Computed values

Task: estimate the mBJ result for antifluorite K2S (r2SCAN+rVV10 optimized structure).
Answer: theoretical direct gap E_g^dir 5.15 eV

Task: estimate the G0W0 from r²SCAN result for monoclinic SrSeO4 (space group P21/c) (based on the r2SCAN crystal structure).
Answer: theoretical direct gap E_g^dir 7.42 eV

Task: estimate the mBJ result for pyrite-type MnSe2 (space group Pa-3) (on the r2SCAN structure).
Answer: theoretical direct gap E_g^dir 1.11 eV

Task: estimate the r²SCAN+rVV10, corrected for spin-orbit coupling result for Cs2HgSn3Se8 (space group P212121).
Answer: theoretical direct gap E_g^dir 1.33 eV
In experiments on Cs2HgSn3Se8 (P212121), the band gap is 1.96 eV (orthorhombic).

Q: What does B3LYP give for orthorhombic ScSI (space group Pmmn) (r2SCAN+rVV10 optimized structure) (remark: it relaxed far from the starting structure)?
A: The theoretical direct gap E_g^dir is 3.08 eV.

Task: estimate the PBE0 result for K3GdF6 (space group P21/c).
Answer: theoretical direct gap E_g^dir 8.99 eV

Task: estimate the PBE0 result for monoclinic Ga3CuK2Se6 (space group C2/c) (r2SCAN+rVV10 optimized structure).
Answer: theoretical direct gap E_g^dir 3.06 eV

Task: estimate the PBE0 result for triclinic WCuO4.
Answer: theoretical direct gap E_g^dir 4.44 eV

Task: estimate the G0W0 from r²SCAN, plus r²SCAN's shift by spin-orbit coupling result for K2NiF4-type ZrBa2S4 (r2SCAN+rVV10 optimized structure).
Answer: theoretical direct gap E_g^dir 1.92 eV

Task: estimate the BEEF-vdW result for anatase (TiO2).
Answer: theoretical direct gap E_g^dir 2.42 eV
Experimentally, it has a smallest direct gap of 3.5 eV (anatase).

Task: estimate the r²SCAN+rVV10 result for alpha-NbO2.
Answer: theoretical direct gap E_g^dir 0.79 eV

Q: What does an optimally tuned hybrid with spin-orbit coupling give for orthorhombic In2La2BaSe7 (space group Pbam) (r2SCAN+rVV10 optimized structure)?
A: The theoretical direct gap E_g^dir is 1.76 eV.

Q: What does RPBE give for NaSc(SeO3)2 (space group Pnma)?
A: The theoretical direct gap E_g^dir is 3.93 eV.
In experiments on NaSc(SeO3)2 (Pnma), the optical gap is 5.5 eV (298 K, UV-vis diffuse reflectance).

Q: What does CAM-B3LYP give for monoclinic Pb2Nb2O15Se4 (space group C2/c) (based on the r2SCAN crystal structure)?
A: The theoretical direct gap E_g^dir is 6.86 eV.

Q: What does B3LYP give for foordite Nb2SnO6 (based on the r2SCAN crystal structure)?
A: The theoretical direct gap E_g^dir is 3.13 eV.

Task: estimate the PBE+D3 result for xenotime YPO4.
Answer: theoretical direct gap E_g^dir 6.09 eV
Measurements on YPO4 (I41/amd) find an optical gap of 8.55 eV (powder, 7 K, exciton peak in VUV luminescence excitation spectrum).

Q: What does GLLB-SC give for orthorhombic ZrSrO3 (space group Pnma) (based on the r2SCAN crystal structure)?
A: The theoretical direct gap E_g^dir is 6.92 eV.

Q: What does an optimally tuned hybrid with spin-orbit coupling give for KBiSe2 (space group R-3m) (on the r2SCAN+rVV10 structure)?
A: The theoretical direct gap E_g^dir is 1.62 eV.
In the lab, KBiSe2 (alloy, Fm-3m) shows a band gap of 0.84 eV (diffuse reflectance).

Q: What does BEEF-vdW give for tetragonal ZrGeO4 (space group I41/a)?
A: The theoretical direct gap E_g^dir is 3.95 eV.

Task: estimate the DFT-r2SCAN result for orthorhombic Nd2Te3 (space group Pnma) (remark: 4f levels left out).
Answer: theoretical direct gap E_g^dir 0.20 eV
Measurements on Nd2Te3 (Th3P4 type, I-43d) find a band gap of 0.6 eV.

Task: estimate the r²SCAN0 result for orthorhombic Pb3B3O10N (space group Pnma) (based on the r2SCAN crystal structure).
Answer: theoretical direct gap E_g^dir 5.52 eV

Q: What does PBE0 give for demicheleite-(Br) (BiSBr) (r2SCAN+rVV10 optimized structure)?
A: The theoretical direct gap E_g^dir is 3.48 eV.
Experimentally, BiSBr (Pnma) has a smallest direct gap of 2.03 eV (film, photothermal deflection spectroscopy).

Q: What does PBE0 give for tetragonal GaTlTe2 (space group I4/mcm)?
A: The theoretical direct gap E_g^dir is 1.61 eV.

Task: estimate the vdW-DF2 result for TlBiS2 (space group R-3m).
Answer: theoretical direct gap E_g^dir 0.63 eV
Experimentally, it has a band gap of 0.4 eV.